Calculated properties

Crystal	Space group	System	Method	Remark	Cell volume per atom [Å3/atom]	observed
ZnHgS2	Pmn21	-	PW91	-	23.6	-
HfZrTi2Si2Ge2	Pm	2 + 2 superlattice	DFT-r2SCAN	-	16.6	-
Ga$_2$InN$_3$	P3m1	-	DFT-PBEsol	-	12.7	-
ordered RhSi$_{0.5}$Ge$_{0.5}$	P2$_1$/c	2/2 SL	SevenNet-0 (machine-learned potential)	-	14.8	-
BaSrNbTiO$_6$	P4mm	1/1 SL	DFT-PBEsol	-	12.8	-
K$_2$TlInO$_2$Se$_2$	Pmm2	2/2 SL	PBE+D3	-	27.1	-
In$_4$Al$_2$PNSb$_4$	P-4m2	1/1 SL	PET-MAD-S 1.6 (machine-learned potential)	-	27.6	-
NiAgCu$_2$Al$_2$	P4mm	2/2 SL	DFT-PBE	-	13.5	-
ordered Hf$_{0.5}$Zr$_{0.5}$Si$_{0.5}$Ge$_{0.5}$O$_4$	P2	2/2 SL	DFT-PBEsol	-	10.0	-
SnPbGe$_2$P$_2$As$_2$	Cm	2/2 SL	DFT-PBEsol	-	21.3	-
Mg$_3$Sb$_2$As$_2$P$_2$	Cmm2	1/1 SL	DFT-PBEsol	-	26.5	-
NbMoS$_4$	Cm	-	GFN1-xTB (tight binding)	doubtful: it relaxed to a cell whose proportions differ from the given one's by over 8%	16.5	-
InBSb$_2$	P-4m2	-	PBE+D3(BJ)	-	25.9	-
ordered Cd$_{0.75}$Zn$_{0.25}$Te$_{0.25}$S$_{0.25}$Se$_{0.5}$	Pm	3/3 SL	PET-OMAD-S+D3(BJ) (machine-learned potential)	-	26.2	-
NbMoSe$_2$S$_2$	P-6m2	2/2 SL	PBE+D3(BJ)	-	19.0	-
ordered Hg$_{0.5}$Zn$_{0.5}$Te$_{0.25}$S$_{0.25}$Se$_{0.5}$	R3m	1/1 SL	DFT-PBEsol	-	26.0	-
Li$_2$MgAg	Pmmm	3/3 SL	DFT-PBE	-	18.1	-
ordered Hg$_{0.5}$Zn$_{0.5}$Te	P3m1	-	DFT-PBEsol	-	31.3	-
Hf$_2$Zr$_2$H$_7$O	Cmm2	1/1 SL	SevenNet-l3i5 (machine-learned potential)	-	9.7	-
PdPtBiSn	P-6m2	4/4 SL	DFT-PBE	-	22.2	-
Ni$_2$SnBi	P-6m2	1/1 SL	DFT-PBEsol	-	17.7	-
ordered Zr$_{0.5}$Ti$_{0.5}$Si$_{0.5}$Ge$_{0.5}$	P2$_1$	2/2 SL	PET-OMat-S (machine-learned potential)	-	17.0	-
ZnPbHg2S2Te2	P3m1	2 + 2 superlattice	DFT-PBE	-	31.7	-
CoRhNi2Cu2	Pmm2	2 + 2 superlattice	PET-OMat-S (machine-learned potential)	-	11.8	-
ordered ZnSe$_{0.25}$S$_{0.25}$Te$_{0.5}$	P3m1	1/1 SL	PBE+D3(BJ)	-	24.6	-
ordered GaSb$_{0.5}$As$_{0.5}$	Pmn2$_1$	4/4 SL	PET-OMAD-S (machine-learned potential)	-	25.5	-
AgPtCuAl	P4/mmm	2/2 SL	PET-OMAD-S (machine-learned potential)	-	14.2	-
AgCuNiSn	Pm	-	PET-OMat-S (machine-learned potential)	-	15.5	-
cubic lanthanum gallate	-	-	DFT-PBEsol	-	11.6	LaGaO3 (Pnma): volume 11.78 Å³/atom (diffraction)
TaWMo$_4$	Cmmm	1/1 SL	EAM (force field)	-	16.0	-
Zn2Cd2S2TeSe	Fmm2	1 + 1 superlattice	DFT-PBEsol	-	24.8	-
arsenic sulfoiodide	Pnma	-	rev-vdW-DF2	-	27.1	-